Task: estimate the r²SCAN result for ordered Co2Ge0.5Si0.5 (space group #123).
Answer: ρ 7.438 g cm⁻³, mean distance to the closest neighbouring atom 2.277 Å, cell parameter a 3.762 Å, unit-cell edge length c 5.307 Å and mean Co-site bond distance (CN = 4) 2.302 Å

Q: What does vdW-DF-C09 give for La2Cu2AlInGa4 (space group Pmm2) (-1.5% biaxial strain in the (100) plane)?
A: The near-Fermi-level density of states (DOS, window half-width ≈ 0.2 eV) is 0.284 states/eV per atom.

Task: estimate the GGA-PBEsol result for PdNiGe2 (space group P21/m) (at 6 GPa).
Answer: near-Fermi-level density of states (DOS, window half-width ≈ 0.2 eV) 0.314 states/eV per atom

Task: estimate the PET-OMAD-S (machine-learned potential) result for AlSc2CSn (space group #123).
Answer: atomic volume 17 Å^3/atom

Q: What does r²SCAN give for Cd5HgSSe5 (space group #146)?
A: The electron effective mass m* is 0.08 m_e.

Q: What does EAM (force field) give for Ti5Al3 (space group I4/mcm) (remark: without LO-TO splitting)?
A: The ω_max(Γ) is 385 1/cm.

Q: What does HSE06 give for Ge3Bi2Te6 (space group #160) (+1.5% strain along the [11-20] axis, no transverse cell relaxation)?
A: The near-Fermi-level density of states (DOS, window half-width ≈ 0.4 eV) is 0.161 states/eV per atom.

Q: What does HISS give for V6SnSb (space group Pm-3) (remark: doubtful: the cells may be in different spin or electronic states, so their differences needn't come from the stated change)?
A: The near-Fermi-level density of states (DOS, window half-width ≈ 0.2 eV) is 0.451 states/eV per atom.

Q: What does HSE06+D3 give for Cd2Al2Se3Te2 (space group #164) (under biaxial strain of +1.5% in the (0001) plane)?
A: The ε_zz (z normal to the (0001) plane) is -1.039 %.

Q: What does PET-OMAD-S+D3(BJ) (machine-learned potential) give for AgAuCl4 (space group #12) (+4.5% uniaxial strain parallel to [001])?
A: The strain energy per atom is 4.773 meV atom⁻¹ and the σ (uniaxial, tension positive) is 1.349 GPa.

Q: What does r²SCAN+D3(BJ) give for WHfS2Te2 (space group #164) (under biaxial strain of -0.5% in the (0001) plane)?
A: The cell parameter a is 3.299 Å, the unit-cell edge length c is 28.09 Å, the ρ is 8.554 g cm⁻³, the mean distance to the closest neighbouring atom is 2.667 Å, the shortest Hf nearest-neighbour distance is 2.898 Å and the maximum distance from Hf to its first-shell neighbors is 2.898 Å.

Task: estimate the HISS result for FeCoAl2 (space group I4/mmm).
Answer: near-Fermi-level density of states (DOS, window half-width ≈ 0.4 eV) 0.255 states/eV per atom

Q: What does r²SCAN give for La2NiGa10 (space group I4/mmm) (+2% biaxial strain in the (100) plane)?
A: The calculated energy gap is 0.0 eV.

Q: What does r²SCAN give for MgAuSb (space group #186)?
A: The atomic volume is 23 Å^3/atom.

Q: What does MS-B86bl give for Nb2Ti3V4 (space group P-3m1) (+2% biaxial strain in the (0001) plane, other dimensions held)?
A: The calculated energy gap is 0.0 eV.

Q: What does PET-MAD-S 1.6 (machine-learned potential) give for ilmenite-type ZnSiO3 (space group R-3) (+2% biaxial strain in the (10-10) plane)?
A: The atomic volume is 9 Å^3/atom.
Measurements on unstrained ZnSiO3 (C2/c) find a volume of 11.05 Å³/atom (diffraction).

Task: estimate the GW (G₀W₀@PBE) result for cubic SrHfO3 (relaxed from Pmmm).
Answer: calculated minimum direct energy gap 5.867 eV
As measured, SrHfO3 (Pnma) has a band gap of 6.1 eV (film, spectroscopic ellipsometry).

Q: What does r²SCAN give for Li2HPSe4 (space group P1)?
A: The calculated minimum direct energy gap is 2.159 eV.

Q: What does PET-OMat-S (machine-learned potential) give for TaCo4Ga3 (space group #139)?
A: The E_f is -0.3 eV atom⁻¹.

Q: What does optPBE-vdW give for Mn2Pt3Ni2 (space group #8)?
A: The magnetization M is 1.3 μB/atom.

Q: What does GGA-PBEsol give for MnFeNi6 (space group P4/mmm)?
A: The magnetization M is 1.2 μB/atom.

Task: estimate the MS0 result for Sc2InS (space group #166).
Answer: near-Fermi-level density of states (DOS, window half-width ≈ 0.2 eV) 0.472 states/eV per atom and average v_F 4.199 10⁵ m/s

Task: estimate the LDA result for thortveitite-type Sc2Si2O7.
Answer: calculated minimum direct energy gap 4.433 eV

Task: estimate the r²SCAN result for SrLa2Al2Ge4 (space group #2) (ordered P-1 structure).
Answer: E_f -0.7 eV atom⁻¹